{"compound": "Ca2PtGaO6", "space_group": "R-3", "method": "r2SCAN", "mass density [g cm⁻³]": 6.493, "avg. NN distance r_NN [angstrom]": 2.029, "unit-cell parameter a [angstrom]": 5.488, "unit cell dimension c [angstrom]": 12.97, "average nearest-neighbor distance around Ca (CN = 6) [angstrom]": 2.494}
{"compound": "BaLa2Ag3", "space_group": "P4/mmm", "method": "r2SCAN", "mass density [g cm⁻³]": 6.892, "avg. NN distance r_NN [angstrom]": 3.299, "unit-cell parameter a [angstrom]": 3.895, "unit cell dimension c [angstrom]": 11.73, "mean La-site bond distance (CN = 14) [angstrom]": 3.540}
{"compound": "tetragonal MnSnN2", "space_group": "I-42d", "method": "r2SCAN", "remark": "not the ground state", "mass density [g cm⁻³]": 5.872, "avg. NN distance r_NN [angstrom]": 2.089, "unit-cell parameter a [angstrom]": 4.868, "unit cell dimension c [angstrom]": 9.624, "mean Mn-site bond distance (CN = 4) [angstrom]": 2.122}
{"compound": "monoclinic Al4GeO8", "space_group": "C2/m", "method": "r2SCAN", "mass density [g cm⁻³]": 3.989, "avg. NN distance r_NN [angstrom]": 1.793, "unit-cell parameter a [angstrom]": 11.73, "cell parameter along the b axis [angstrom]": 2.911, "unit cell dimension c [angstrom]": 9.145, "conventional unit-cell parameter β [deg]": 124.6, "experiment": "Al4GeO8 (phase not stated): density = 3.63 g/cm³"}
{"compound": "rhombohedral IrRh3P4S4", "space_group": "R3", "method": "HSE06", "mass density [g cm⁻³]": 7.005, "avg. NN distance r_NN [angstrom]": 2.211, "unit-cell parameter a [angstrom]": 7.963, "unit cell dimension c [angstrom]": 9.752, "average nearest-neighbor distance around Ir (CN = 6) [angstrom]": 2.362, "average nearest-neighbor distance around Rh (CN = 6) [angstrom]": 2.365}
{"compound": "orthorhombic InSi", "space_group": "Cmcm", "method": "r2SCAN", "mass density [g cm⁻³]": 5.478, "avg. NN distance r_NN [angstrom]": 2.725, "unit-cell parameter a [angstrom]": 3.331, "cell parameter along the b axis [angstrom]": 15.32, "unit cell dimension c [angstrom]": 3.396, "mean Si-site bond distance (CN = 12) [angstrom]": 2.970}
{"compound": "rhombohedral La2Ge2Se", "space_group": "R-3m", "method": "r2SCAN", "mass density [g cm⁻³]": 6.393, "avg. NN distance r_NN [angstrom]": 2.900, "unit-cell parameter a [angstrom]": 4.356, "unit cell dimension c [angstrom]": 23.81, "mean Se-site bond distance (CN = 6) [angstrom]": 3.147}
{"compound": "tetragonal CuSnAs2", "space_group": "I-42d", "method": "r2SCAN", "mass density [g cm⁻³]": 5.794, "avg. NN distance r_NN [angstrom]": 2.429, "unit-cell parameter a [angstrom]": 5.741, "unit cell dimension c [angstrom]": 11.55, "mean Cu-site bond distance (CN = 4) [angstrom]": 2.358}
{"compound": "trigonal ScKTe2", "space_group": "P-3m1", "method": "r2SCAN", "mass density [g cm⁻³]": 4.275, "avg. NN distance r_NN [angstrom]": 3.106, "unit-cell parameter a [angstrom]": 4.290, "unit cell dimension c [angstrom]": 8.270, "mean K-site bond distance (CN = 6) [angstrom]": 3.519}
{"compound": "Hg2GeSnBi4", "space_group": "I-4", "method": "r2SCAN", "mass density [g cm⁻³]": 8.057, "avg. NN distance r_NN [angstrom]": 2.828, "unit-cell parameter a [angstrom]": 6.710, "unit cell dimension c [angstrom]": 13.08, "mean Sn-site bond distance (CN = 4) [angstrom]": 2.939}
{"compound": "monoclinic ScBi3As4O16", "space_group": "P2", "method": "r2SCAN", "mass density [g cm⁻³]": 6.777, "avg. NN distance r_NN [angstrom]": 1.812, "unit-cell parameter a [angstrom]": 4.850, "cell parameter along the b axis [angstrom]": 11.88, "unit cell dimension c [angstrom]": 5.220, "conventional unit-cell parameter β [deg]": 90.38}
{"compound": "In4AuSb2As3", "space_group": "Imm2", "method": "r2SCAN", "mass density [g cm⁻³]": 6.221, "avg. NN distance r_NN [angstrom]": 2.628, "unit-cell parameter a [angstrom]": 4.452, "cell parameter along the b axis [angstrom]": 21.92, "unit cell dimension c [angstrom]": 6.151, "average nearest-neighbor distance around Sb (CN = 4) [angstrom]": 2.792}
{"compound": "tetragonal silver gallium oxide", "space_group": "I-42d", "method": "r2SCAN", "mass density [g cm⁻³]": 6.434, "avg. NN distance r_NN [angstrom]": 1.978, "unit-cell parameter a [angstrom]": 5.113, "unit cell dimension c [angstrom]": 8.275, "mean O-site bond distance (CN = 4) [angstrom]": 2.113}
{"compound": "tetragonal SrNiAlGe2", "space_group": "I4mm", "method": "r2SCAN", "mass density [g cm⁻³]": 5.533, "avg. NN distance r_NN [angstrom]": 2.574, "unit-cell parameter a [angstrom]": 4.380, "unit cell dimension c [angstrom]": 9.965, "mean Al-site bond distance (CN = 5) [angstrom]": 2.639}
{"compound": "PdInO2", "space_group": "R-3m", "method": "r2SCAN", "mass density [g cm⁻³]": 7.514, "avg. NN distance r_NN [angstrom]": 2.053, "unit-cell parameter a [angstrom]": 3.222, "unit cell dimension c [angstrom]": 18.68, "mean In-site bond distance (CN = 6) [angstrom]": 2.158}
{"compound": "HfTaPdSb3", "space_group": "I212121", "method": "r2SCAN", "mass density [g cm⁻³]": 10.84, "avg. NN distance r_NN [angstrom]": 2.855, "unit-cell parameter a [angstrom]": 5.505, "cell parameter along the b axis [angstrom]": 5.507, "unit cell dimension c [angstrom]": 16.79, "average nearest-neighbor distance around Ta (CN = 9) [angstrom]": 2.932}
{"compound": "Ca2Pt3Au", "space_group": "R-3m", "method": "r2SCAN", "mass density [g cm⁻³]": 12.42, "avg. NN distance r_NN [angstrom]": 2.884, "unit-cell parameter a [angstrom]": 5.465, "unit cell dimension c [angstrom]": 13.38, "mean Pt-site bond distance (CN = 6) [angstrom]": 2.732}
{"compound": "monoclinic ZrTi2S3H3Br3", "space_group": "Cm", "method": "HSE06+D3", "mass density [g cm⁻³]": 4.433, "avg. NN distance r_NN [angstrom]": 2.216, "unit-cell parameter a [angstrom]": 5.861, "cell parameter along the b axis [angstrom]": 10.15, "unit cell dimension c [angstrom]": 6.902, "conventional unit-cell parameter β [deg]": 106.4}
{"compound": "triclinic MoOBr2Cl2", "space_group": "P1", "method": "r2SCAN+D3(BJ)", "mass density [g cm⁻³]": 3.833, "avg. NN distance r_NN [angstrom]": 2.149, "mean nearest-neighbour distance of Cl [angstrom]": 2.298, "mean nearest-neighbour distance of Br [angstrom]": 2.455}
{"compound": "C2GeSi7", "space_group": "Imm2", "method": "r2SCAN", "mass density [g cm⁻³]": 3.028, "avg. NN distance r_NN [angstrom]": 2.136, "unit-cell parameter a [angstrom]": 3.530, "cell parameter along the b axis [angstrom]": 3.566, "unit cell dimension c [angstrom]": 25.55, "mean C-site bond distance (CN = 4) [angstrom]": 2.049}
{"compound": "CsKAuP", "space_group": "P21/m", "method": "HSE06", "mass density [g cm⁻³]": 5.147, "avg. NN distance r_NN [angstrom]": 2.942, "unit-cell parameter a [angstrom]": 6.313, "cell parameter along the b axis [angstrom]": 6.471, "unit cell dimension c [angstrom]": 6.665, "conventional unit-cell parameter β [deg]": 108.6}
{"compound": "monoclinic Cu2ZnGeSe3Te", "space_group": "Cm", "method": "r2SCAN", "mass density [g cm⁻³]": 5.666, "avg. NN distance r_NN [angstrom]": 2.429, "unit-cell parameter a [angstrom]": 8.085, "cell parameter along the b axis [angstrom]": 8.019, "unit cell dimension c [angstrom]": 6.959, "conventional unit-cell parameter β [deg]": 125.1}
{"compound": "CuAl2-type RhZr2", "method": "PBEsol", "mass density [g cm⁻³]": 8.228, "avg. NN distance r_NN [angstrom]": 2.777, "unit-cell parameter a [angstrom]": 6.452, "unit cell dimension c [angstrom]": 5.534, "mean Zr-site bond distance (CN = 15) [angstrom]": 3.204, "experiment": "a = 6.496, c = 5.605 Å"}
{"compound": "tetragonal NaAlSnTe4", "space_group": "I-4", "method": "r2SCAN", "mass density [g cm⁻³]": 4.287, "avg. NN distance r_NN [angstrom]": 2.719, "unit-cell parameter a [angstrom]": 7.050, "unit cell dimension c [angstrom]": 10.59, "average nearest-neighbor distance around Te (CN = 2) [angstrom]": 2.699}